Computed values

| crystal | symmetry | case | experimental value | functional | remark | result |
|---|---|---|---|---|---|---|
| 10^17.4 cm⁻³ Ga-doped 4H-SiC from growth at 1400 °C and anion share 1 | - | - | - | HSE06 defect energies in mass action | an upper limit | log10 of the compensating charge per cm³ 12 |
| AlBO3 | C2/c | - | - | r2SCAN meta-GGA | - | net magnetic moment 0.00 μB/atom |
| Co2VSi | F-43m | - | - | r2SCAN meta-GGA | the magnetic order is undecided | net magnetic moment 0.41 μB/atom |
| Nd4PO4I | Cmcm | - | - | r2SCAN meta-GGA | - | density 6.12 g/cm³; energy above competing phases 94 meV/atom |
| ThPoO | P4/nmm | - | - | r2SCAN meta-GGA | - | volume 26.1 Å³/atom |
| LiZn(CO3)(OH) | Pmn21 | - | - | r2SCAN (on a learned potential's structures, which DFT didn't relax again where its forces were small, with any size correction from that potential's own relaxations) | - | migration barrier for Li by vacancies 0.23 eV |
| SiMe2Cl2, 100 °C | - | - | - | Our DFT code (PBE-D3) | - | saddle energy on oxide 0.55 eV; reaction energy on oxide -0.26 eV; log10 of the slower surface's coated share -5.46 |
| Sc2O2S | P63/mmc | - | - | r2SCAN meta-GGA | - | bulk modulus 151 GPa |
| CHA-type SiO2 | - | neutral Si vacancy defect | - | r2SCAN meta-GGA | - | change of the net moment by a vacancy 0.00 μB |
| ceria (CeO2) | Fm-3m | - | smallest direct gap = 3.37 eV (fluorite, powder, diffuse reflectance), band gap = 3.2 eV (cubic) | HSE06 hybrid DFT | - | theoretical least direct gap 3.67 eV; theoretical band gap with spin-orbit coupling 3.46 eV |
| La3ThN4 | Pm-3m | (310) surface | - | DFT (PBE) | - | surface energy 0.82 J/m2 |
| GaAs with 10^18.02 beryllium dopant atoms per cubic centimetre, synthesized at 800 °C with the anion share set to 0.15 | - | - | - | VASP (PBEsol with hybrid band edges) | - | log10 of the holes per cm³ 17.98; log10 of the compensating charge per cm³ 13.17; log10 of the solubility per cm³ 19.49; supersaturation -0.633 eV |